{"compound": "Ir2PtNiSi4", "space_group": "Pm", "system": "uniaxial [001] strain of +4.5%", "method": "DFT (PBE)", "lattice constant a [Å]": 5.414, "lattice constant b [Å]": 3.395, "lattice constant c [Å]": 6.283, "density [g/cm³]": 10.79, "mean distance to the nearest neighbour [Å]": 2.407, "shortest distance from Pt to its first shell of neighbours [Å]": 2.429}
{"compound": "CoPtCu2", "space_group": "P2/m", "method": "EAM (force field)", "volume [Å³/atom]": 11.9}
{"compound": "Ta2WMoP4", "space_group": "Pmm2", "method": "WC", "density of states within about 0.2 eV of the Fermi level [states/eV per atom]": 0.446}
{"compound": "AgAs2", "space_group": "Pa-3", "method": "DFT-LDA", "density of states within about 0.4 eV of the Fermi level [states/eV per atom]": 0.470}
{"compound": "WMoS2Se2", "system": "freestanding sheet, +0.8% uniaxial strain along the shortest lattice vector", "method": "HSE06 hybrid DFT", "ionization potential [eV]": 5.90}
{"compound": "SnO", "space_group": "Pmn21", "system": "+2.4% biaxial strain in the (010) plane", "method": "DFT-LDA", "lowest optical phonon at the zone centre (negative if imaginary) [cm⁻¹]": 99.78}
{"compound": "wurtzite indium mononitride", "experiment": "C12 104 GPa (wurtzite, 300 K); InN (P63mc): C11 225 GPa (film, grazing-incidence inelastic x-ray scattering), C13 108 GPa (film, grazing-incidence inelastic x-ray scattering), C33 265 GPa (film, grazing-incidence inelastic x-ray scattering)", "method": "r2SCAN+D3(BJ)", "shear modulus (Hill average) [GPa]": 56.56, "Young's modulus (Hill average) [GPa]": 149.9, "elastic constant C11 [GPa]": 225.7, "elastic constant C12 [GPa]": 113.2, "elastic constant C13 [GPa]": 93.81, "elastic constant C33 [GPa]": 230.9}
{"compound": "NaAgNb2O6", "space_group": "R3", "method": "mBJ", "remark": "doubtful", "electron effective mass [m_e]": 1.09}
{"compound": "Ce4AuCdCu2", "space_group": "Pmmm", "method": "PET-OMat-S (machine-learned potential)", "bulk modulus [GPa]": 65}
{"compound": "TaSiC2", "space_group": "R3m", "method": "DFT (PBE)", "volume [Å³/atom]": 12.5}
{"compound": "Mg2HgIn2Pb", "space_group": "Pm", "system": "-3% biaxial (010) strain at constant perpendicular cell length", "method": "DFT (PBEsol)", "density of states within about 0.4 eV of the Fermi level [states/eV per atom]": 0.389, "mean in-plane stress, positive in tension [GPa]": -3.648}
{"compound": "Cu2InAlO4", "space_group": "P2/m", "method": "GW (G0W0 from PBE)", "calculated band gap [eV]": 2.08}
{"compound": "GaAlB2N4", "space_group": "Cm", "system": "-1% (100) biaxial strain", "method": "r2SCAN meta-GGA", "hole mass (harmonic mean over directions) [m_e]": 0.742, "energy relative to the unstrained cell [meV/atom]": 3.414, "mean in-plane stress, positive in tension [GPa]": -6.268}
{"compound": "β-Ge3N4", "space_group": "P63/m", "system": "+0.8% uniaxial strain along [0001]", "method": "HSE06@PBE", "calculated band gap [eV]": 3.27}
{"compound": "PtNiSi2", "space_group": "Pmn21", "system": "-0.8% biaxial strain in the (100) plane", "method": "MACE-MPA-0 (machine-learned potential)", "volume [Å³/atom]": 13.7}
{"compound": "beta-iron monoboride", "system": "+1.6% (001) biaxial strain", "experiment": "FeB (Pnma): a = 5.493 Å (polycrystal, XRD, on the paper's own axes); unstrained FeB (Pnma): density 6.75 g/cm³", "method": "DFT (PBEsol)", "lattice constant a [Å]": 5.442, "lattice constant b [Å]": 2.986, "lattice constant c [Å]": 3.922, "density [g/cm³]": 6.946, "mean distance to the nearest neighbour [Å]": 1.957, "shortest distance from B to its first shell of neighbours [Å]": 1.804}